Simulation summary

PET-OMAD-S (machine-learned potential) gives RbI2 (space group I4/mmm) (remark: without LO-TO splitting) a highest zone-center phonon frequency of 164 cm-1.
r2SCAN+rVV10 predicts that MnFe2ZnN (space group P4/mmm, tetragonal) has a net magnetic moment of 1.62 μB/atom.
DFT (PBEsol) gives In2Ga2As3Sb (space group P3m1) (at 0.5 GPa) a lowest optical phonon at the zone centre (negative if imaginary) of 26.69 cm⁻¹.
DFT (PBEsol) predicts that Cu3InSb (space group P-6m2) (remark: without LO-TO splitting) has a highest zone-center phonon frequency of 214 cm-1.
DFT (r2SCAN) gives In2SbSe (space group P4/mmm, tetragonal) a lattice constant a of 4.232 Å, a lattice constant c of 5.921 Å, a density of 6.739 g/cm³ and a mean distance to the nearest neighbour of 2.960 Å.
BLYP+D3(BJ) predicts that CaGe4O9 (space group C2) has a formation energy of -1.97 eV/atom.
DFT (r2SCAN) gives ordered In0.5Ga0.5P0.5Sb0.5 (space group Pmm2, orthorhombic) a volume of 27.1 Å³/atom.
HSEsol gives MnCu2SnTe3Se (space group Cm, monoclinic) (lattice parameters set to MgCu2SnTe3Se values) a net magnetic moment of 0.62 μB/atom.
DFT (PBEsol) predicts that Al3As2Sb (space group Imm2, orthorhombic) (biaxial ε∥ = +3%, (010) plane) has an energy relative to the unstrained cell of 17.81 meV/atom and a mean in-plane stress, positive in tension of 3.743 GPa.
DFT (PBEsol) predicts that Sr2SnTe3Se (space group Ama2, orthorhombic) (remark: doubtful) has a hole mass (harmonic mean over directions) of 0.428 m_e.
rVV10 gives Sb3AsS2Se4 (space group Cm, monoclinic) (remark: without LO-TO splitting) a highest zone-center phonon frequency of 216 cm-1.
HLE16 gives ordered Ba0.5Sr0.5ZrO3 (space group Imm2, orthorhombic) a mean electronic relative permittivity of 4.356 and a long-wavelength refractive index (mean over directions) of 2.087.
SCAN+rVV10 predicts that Ru2IrCuAl2 (space group F222, orthorhombic) has a density of states within about 0.2 eV of the Fermi level of 0.710 states/eV per atom.
hybrid DFT (HSE06) predicts that MgNa2SiSe4 (space group I-42m, tetragonal) has a theoretical band gap of 2.45 eV.
hybrid DFT (HSE06) gives VMnFeSn (space group F-43m, cubic) a bulk modulus of 231 GPa.
hybrid DFT (HSE06) gives CoBiS (space group Pmn21, orthorhombic) ((010) biaxial strain, ε∥ = +2.25%, ε⊥ = 0) (remark: doubtful) a theoretical band gap of 0.38 eV.
HSE03+SOC gives Ta3P5 (space group Cmcm, orthorhombic) a volume of 17.5 Å³/atom.
MACE-MPA-0 (machine-learned potential) gives TiNbGe2Si2 (space group C2, monoclinic) a formation energy of -0.46 eV/atom.
hybrid DFT (HSE06) predicts that Ir6Cd3Al2Ga (space group Cmmm, orthorhombic) has a theoretical band gap of 0.00 eV.
hybrid DFT (HSE06) gives BaPb3Se4 (space group Cmmm, orthorhombic) (lattice parameters set to SrPb3Se4 values) (remark: without LO-TO splitting) a highest zone-center phonon frequency of 160 cm-1.
DFT (PBEsol) gives Rb2CaCl2I2 (space group I4/mmm, tetragonal) ((001) biaxial strain, ε∥ = +2%, ε⊥ = 0) a static dielectric constant of 9.6.
LC-ωPBE gives ordered K0.5Li0.5BeP (space group C2/m, monoclinic) a theoretical band gap of 6.60 eV.
DFT (LDA) gives CdI2-type zirconium ditelluride (under uniaxial strain of +1% in the [11-20] direction) a density of states within about 0.2 eV of the Fermi level of 0.315 states/eV per atom, a mean Fermi velocity of 4.309 10⁵ m/s, an energy relative to the unstrained cell of 0.651 meV/atom and a uniaxial stress, positive in tension of 0.721 GPa.
PBEsol+DMFT predicts that PdIrGe (space group P4/nmm) has a largest lasting moment of a d shell in the paramagnet of 0.032 μB, a largest instantaneous moment of a d shell of 0.723 μB and a mass enhancement of the quasiparticles of 1.016.
hybrid DFT (HSE06) predicts that KBrF2 (space group P63/mmc) has an elastic constant C44 of -0.24 GPa.
hybrid DFT (HSE06) gives ordered Cs0.5K0.5TlPb (space group P4mm, tetragonal) a shear modulus (Hill average) of 7.17 GPa, a Young's modulus (Hill average) of 18.09 GPa, an elastic constant C11 of 31.76 GPa, an elastic constant C12 of 14.24 GPa, an elastic constant C13 of 6.94 GPa and an elastic constant C33 of 11.84 GPa.
hybrid DFT (HSE06) gives bismuth telluride (space group R-3c, rhombohedral) a theoretical band gap of 0.77 eV. Experimentally, Bi2Te3 (rhombohedral tetradymite, R-3m) has a band gap of 0.17 eV.
LC-ωPBE gives gamma′-gallium selenide (space group R-3m, rhombohedral) a theoretical smallest direct gap of 6.136 eV. When GaSe (phase not stated) is measured, the smallest direct gap is 2.13 eV (single crystal, 10 K, direct, at zone centre, n=1 exciton energy plus binding energy, excitonic reflection spectrum).
DFT (LDA) gives BaCu2SiTe3Se (space group Cm, monoclinic) a mean electron effective mass of 0.14 m_e.
DFT (PBEsol) predicts that TiNb2Ru5Al2 (space group P4/mmm, tetragonal) has a bulk modulus of 234 GPa.
DFT (LDA) gives Au5Al (space group Cmmm, orthorhombic) a density of states within about 0.2 eV of the Fermi level of 0.309 states/eV per atom.
DFT (r2SCAN) predicts that Li2ZnGeTe2Se2 (space group P1, triclinic) has a hole mass (harmonic mean over directions) of 0.408 m_e.